{"formula": "Fe5Nb2O12", "sg": "R3", "xc": "r2SCAN+rVV10", "net magnetic moment [μB per atom]": 0.21}
{"formula": "CsCr2F6", "sg": "Imma", "xc": "r2SCAN meta-GGA", "net magnetic moment [μB per atom]": 0.78}
{"formula": "Li3Rh3O8", "sg": "R-3m", "xc": "HSE06 hybrid DFT", "computed band gap [eV]": 0.00}
{"formula": "cobalt tetrafluoride (CoF4)", "sg": "P2_1/c", "xc": "r2SCAN meta-GGA", "remark": "the magnetic order is undecided", "net magnetic moment [μB per atom]": 0.00}
{"formula": "hexagonal rubidium antimonide", "xc": "HSE06 hybrid DFT", "volume [Å³ per atom]": 49.6}
{"formula": "Cs2TiVCl6", "sg": "P-3m1", "xc": "r2SCAN+rVV10", "volume [Å³ per atom]": 26.8}
{"formula": "W2Co3Be", "sg": "Cmcm", "xc": "r2SCAN meta-GGA", "net magnetic moment [μB per atom]": 0.94}
{"formula": "NH4FeF4", "sg": "I-4c2", "xc": "r2SCAN meta-GGA", "density [g/cm³]": 2.75, "energy above competing phases [meV/atom]": -11, "cohesive energy [eV/atom]": 3.87}
{"formula": "NaLaTiO4", "sg": "P4/nmm", "xc": "HSE06 hybrid DFT", "computed least direct gap [eV]": 4.37}
{"formula": "Lu2NiOs3", "sg": "R-3m", "xc": "DFT (PBE)", "density [g/cm³]": 16.01, "cohesive energy [eV/atom]": 6.77, "states at Fermi level [per eV per atom]": 0.58}
{"formula": "Sc4Pt7Al6", "sg": "Im-3m", "xc": "DFT (PBE)", "density [g/cm³]": 9.98, "energy above competing phases [meV/atom]": -14, "cohesive energy [eV/atom]": 5.59, "states at Fermi level [per eV per atom]": 0.43}
{"formula": "InAcO3", "sg": "Pnma", "xc": "r2SCAN meta-GGA", "volume [Å³ per atom]": 14.7}
{"formula": "Ca2Cu3O4Cl2", "sg": "I4/mmm", "xc": "r2SCAN meta-GGA", "spin polarisation of a current along its best direction [%]": 0.0, "largest altermagnetic splitting [eV]": 0.00, "mean altermagnetic splitting [eV]": 0.000}
{"formula": "Ba2ZrSnO6", "sg": "P4/mmm", "xc": "r2SCAN meta-GGA", "formation energy [eV per atom]": -3.04}
{"formula": "FeOCl-type hafnium nitride bromide", "xc": "DFT (PBE)", "computed band gap [eV]": 2.10}
{"formula": "Co7Ni", "sg": "Im-3m", "xc": "r2SCAN meta-GGA", "volume [Å³ per atom]": 10.9}
{"formula": "Ca2SnI6", "sg": "P-3m1", "xc": "HSE06 hybrid DFT", "computed band gap [eV]": 2.69}
{"formula": "aluminum antimonide (AlSb)", "xc": "DFT (PBE)", "volume [Å³ per atom]": 30.2, "observed": "volume = 28.86 Å³/atom (diffraction)"}
{"formula": "LiPrPtSn", "sg": "P6_3mc", "xc": "r2SCAN meta-GGA", "volume [Å³ per atom]": 21.8}
{"formula": "Mn2ZrW2I14", "sg": "C2", "xc": "r2SCAN+U+rVV10", "net magnetic moment [μB per atom]": 0.00}
{"formula": "Heusler Co2MnSi", "sg": "Fm-3m", "xc": "DFT (PBE)", "largest atomic moment [μB]": 2.89, "magnetisation [T]": 1.31, "size of the spin polarisation at Fermi level [%]": 100, "lead of parallel spins over the best other order [meV per magnetic atom]": 142, "observed": "ordered moment = 3.57 μB (Heusler, for Mn), saturation magnetisation = 1.256 T (L21)"}
{"formula": "RbAuSe", "sg": "Pmma", "xc": "r2SCAN+rVV10", "volume [Å³ per atom]": 31.1, "observed": "RbAuSe (Cmcm): volume = 31.76 Å³/atom (diffraction)"}
{"formula": "platinum(II) bromide (PtBr2)", "sg": "C2/c", "xc": "r2SCAN+rVV10", "volume [Å³ per atom]": 27.1}
{"formula": "lithium manganese silicate (Li2MnSiO4)", "sg": "I-42m", "xc": "r2SCAN meta-GGA", "bulk modulus [GPa]": 100}
{"formula": "Be3MnN4", "sg": "Pmn2_1", "xc": "DFT (PBE)", "largest atomic moment [μB]": 0.86, "magnetisation [T]": 0.18, "size of the spin polarisation at Fermi level [%]": 100, "lead of parallel spins over the best other order [meV per magnetic atom]": 27.1}
{"formula": "Na2MnSnS4", "sg": "I-4", "xc": "r2SCAN meta-GGA", "density [g/cm³]": 2.84, "energy above competing phases [meV/atom]": 29, "cohesive energy [eV/atom]": 3.58}
{"formula": "lithium borocarbide (LiBC)", "sg": "P6_3/mmc", "xc": "r2SCAN meta-GGA", "density [g/cm³]": 2.16, "energy above competing phases [meV/atom]": 10, "cohesive energy [eV/atom]": 5.57}
{"formula": "CsTaSe3", "sg": "Cmc2_1", "xc": "HSE06 hybrid DFT", "computed least direct gap [eV]": 0.46}
{"formula": "ZrReB", "sg": "Pmma", "xc": "r2SCAN meta-GGA", "shear modulus [GPa]": 112.5, "Young's modulus [GPa]": 291}
{"formula": "LiMn2F5", "sg": "Cmcm", "xc": "PBEsol+DMFT at 600 K", "magnetic ions' share of the states at the poorer edge of the gap by DMFT, taken as 0 if there is no gap or a wide band sets it [%]": 0.0, "mean lasting moment of the Mn atoms by DMFT [μB]": 4.9}
{"formula": "amakinite (ferrous hydroxide)", "case": "compare: mixture", "xc": "PBEsol against the same mixture", "energy in PBEsol above the mixture of its competing phases [meV per atom]": 205}
{"formula": "thallium(III) bromide (TlBr3)", "sg": "I4_132", "xc": "r2SCAN+rVV10", "formation energy [eV per atom]": -0.53, "observed": "TlBr3 (phase not stated): formation enthalpy = -250 kJ/mol (298.15 K)"}